{"compound": "CTe2", "space_group": "Pa-3", "system": "external pressure of 2 GPa", "method": "HISS", "calculated minimum direct energy gap [eV]": 1.549}
{"compound": "Sr2ZrIrO6", "space_group": "C2/m", "method": "GGA-PBEsol", "heat of formation [eV/atom]": -2.6}
{"compound": "W2Ir3Co3", "space_group": "Pm", "method": "r²SCAN", "mean atomic volume [Å^3/atom]": 13}
{"compound": "LaClAt2", "space_group": "R3m", "system": "(0001)-plane biaxial strain: +3%", "method": "rev-vdW-DF2", "hole conductivity effective mass (directional harmonic mean) [mₑ]": 0.481, "ΔE vs. the undeformed cell [meV per atom]": 15.04, "mean biaxial stress (tension positive) [GPa]": 2.015}
{"compound": "V2Sn3Se10", "space_group": "C2/m", "method": "HSEsol", "calculated electronic band gap [eV]": 0.0}
{"compound": "TaAl2", "space_group": "Pnma", "method": "PET-OMat-S (machine-learned potential)", "heat of formation [eV/atom]": -0.3}
{"compound": "Hf3Co3Cu4", "space_group": "P3m1", "system": "on the lattice of Ti3Co3Cu4", "method": "GGA-PBEsol", "net magnetization [Bohr magnetons per atom]": 0.5}
{"compound": "monoclinic ZnWO4", "system": "constrained to the MnWO4 lattice", "method": "r²SCAN", "m_e* [mₑ]": 1.50}
{"compound": "ordered Cd0.75Mg0.25S0.5Te0.5", "space_group": "Pmm2", "method": "PET-MAD-S 1.6 (machine-learned potential)", "wavenumber of the lowest-lying optical phonon at the Brillouin zone centre (negative if imaginary) [1/cm]": 33.44}
{"compound": "Na2ScPSe2S2", "space_group": "P2/m", "method": "GGA-PBEsol", "calculated minimum direct energy gap [eV]": 1.332}
{"compound": "CsRhS2", "space_group": "R-3m", "method": "GGA-PBEsol", "calculated electronic band gap [eV]": 0.9}
{"compound": "RhCo2Pt2Al5", "space_group": "P4/mmm", "method": "HSE06", "remark": "doubtful", "heat of formation [eV/atom]": -0.9}
{"compound": "Cs3RhO4", "space_group": "I4/mmm", "method": "AM05", "calculated electronic band gap [eV]": 0.0}
{"compound": "Hf2LuCo9", "space_group": "R-3m", "method": "r²SCAN", "remark": "doubtful: the cells may be in different spin or electronic states, so their differences needn't come from the stated change", "DOS near E_F (about ±0.4 eV) [states/eV per atom]": 1.012}
{"compound": "Nb3W5", "space_group": "Im-3m", "method": "r²SCAN", "DOS near E_F (about ±0.2 eV) [states/eV per atom]": 0.454}
{"compound": "LaYScAlO6", "space_group": "R3", "system": "under uniaxial strain of -0.5% in the [11-20] direction", "method": "r²SCAN", "ΔE vs. the undeformed cell [meV per atom]": 0.253, "uniaxial stress σ (positive in tension) [GPa]": -1.138}
{"compound": "Co4LiGaGe2", "space_group": "P4/mmm", "method": "r²SCAN", "heat of formation [eV/atom]": -0.1}
{"compound": "InGaO3", "space_group": "P61", "measured": "InGaO3 (β-Ga2O3 type, C2/m): band gap = 3.3 eV (approximate)", "method": "HSE06", "calculated electronic band gap [eV]": 3.6}
{"compound": "HfVF6", "space_group": "I4/mmm", "measured": "HfVF6 (Fm-3m): volume = 16.25 Å³/atom (diffraction)", "method": "PET-OMat-S (machine-learned potential)", "mean atomic volume [Å^3/atom]": 17}
{"compound": "high-pressure clinoenstatite (MgSiO3)", "space_group": "C2/c", "system": "(100)-plane biaxial strain: -1%", "measured": "unstrained MgSiO3 (clinoenstatite): refractive index = 1.66 (at 589 nm, single value)", "method": "HSE06", "lowest photon energy hν with α ≥ 10 μm⁻¹ [eV]": 8.213, "reflectivity R(λ = 589 nm) [%]": 5.610, "refractive index at 589 nm": 1.621, "extinction coefficient κ (λ = 589 nm)": 0.000, "refractive index at 193 nm": 1.762, "extinction coefficient κ (λ = 193 nm)": 0.000}
{"compound": "FePd2Ni5", "space_group": "I4/mmm", "system": "external pressure of 1.5 GPa", "method": "BEEF-vdW", "mean atomic volume [Å^3/atom]": 12}
{"compound": "Ni4CuSn2Sb", "space_group": "I4/mmm", "method": "r²SCAN", "DOS near E_F (about ±0.2 eV) [states/eV per atom]": 0.614}
{"compound": "Rh2Pt5", "space_group": "C2/m", "system": "under uniaxial strain of +2% in the [100] direction", "method": "LDA (VWN)", "DOS near E_F (about ±0.2 eV) [states/eV per atom]": 1.871}
{"compound": "BaCa2ZnSi2O8", "space_group": "P-3m1", "method": "SevenNet-0 (machine-learned potential)", "mean atomic volume [Å^3/atom]": 13}